DFT results

[mBEEF] SbGa3P4 (#156): volume = 22.9 Å³ per atom
[SCC-DFTB (tight binding)] hexagonal diamond Si, biaxial ε_∥ = -3.6%, (11-20) plane: volume = 19.4 Å³ per atom [measured: unstrained Si (Fd-3m): volume = 20.02 Å³/atom (diffraction)]
[SevenNet-0 (machine-learned potential)] CoHf2Ge (#11) (remark: doubtful: it relaxed to a cell whose proportions differ from the given one's by over 8%): volume = 17.5 Å³ per atom
[r2SCAN] Cu4Zr3SiGe (#174): volume = 15.6 Å³ per atom